DFT results

Janus SnSSe (P3m1) by PBE+D3(BJ) -> calculated minimum direct band gap 1.232 eV
Ni4AuCuSn2 (Amm2), -1% uniaxial strain along [100] by WC -> density of electronic states g(E) within roughly 0.2 eV on either side of the Fermi level 0.585 states/eV per atom
BiSb (bismuth antimonide) (F-43m) by DFT-PBE (remark: doubtful: it includes the strain energy of another functional's geometry) -> energy relative to the P2/m phase 219.2 meV/atom
tetragonal perovskite lead(II) titanate by DFT (LDA) (remark: doubtful: it includes the strain energy of another functional's geometry) -> E_form -2.61 eV atom⁻¹ [lab value: formation enthalpy = -1145.2 kJ/mol (tetragonal, 298 K)]
Ge (germanium) (Ia-3) by SCAN (remark: doubtful: it includes the strain energy of another functional's geometry) -> E − E_lonsdaleite 142.8 meV/atom
4H-Si (P63/mmc) by LAK -> volume per atom 20.4 Å^3/atom [lab value: Si (Fd-3m): volume = 20.02 Å³/atom (300 K, diffraction)]
TmDyFe8C2 (P6/mmm) by DFT-PBE -> cell parameter a 5.044 Å, cell length c 6.762 Å
ScIn3Al2N6 (P3m1) by DFT (LDA) (remark: doubtful: it includes the strain energy of another functional's geometry) -> E_form -0.93 eV atom⁻¹
Si3Ge2Sn (Imm2), +2.4% biaxial strain in the (001) plane by DFT-r2SCAN -> cell parameter a 4.109 Å, length of lattice vector b 4.129 Å, cell length c 16.84 Å, density 4.048 g/cm³, average nearest-neighbor distance 2.461 Å, minimum distance from Sn to its nearest neighbors 2.574 Å
B2 NiMn by DFT-PBE -> net magnetic moment μ 2.21 μB per atom
CaTiO3 (P4mm) by RPBE+U (remark: doubtful: it relaxed to a cell whose proportions differ from the given one's by over 8%; without LO-TO splitting) -> highest optical phonon frequency at Γ 723 cm-1
Ru2Co2Cu3Al7 (P4mm), at 9 GPa by DFT-PBE -> volume per atom 12.3 Å^3/atom
cubic BaMoO3 by DFT-PBEsol -> bulk modulus B0 198 GPa
α-quartz silicon(IV) oxide, +1.5% biaxial strain in the (0001) plane by PET-OMAD-S (machine-learned potential) -> energy relative to the unstrained structure 1.456 meV/atom, average of the two in-plane principal stresses (tension taken as positive) 1.184 GPa
FeTe (ferrous telluride), ultrathin sheet by DFT-HSE06 -> net magnetic moment μ 1.43 μB per atom
SiSe2 (silicon(IV) selenide) (P2_1/c) by PBE+D3(BJ) -> closest interatomic contact involving silicon 2.289 Å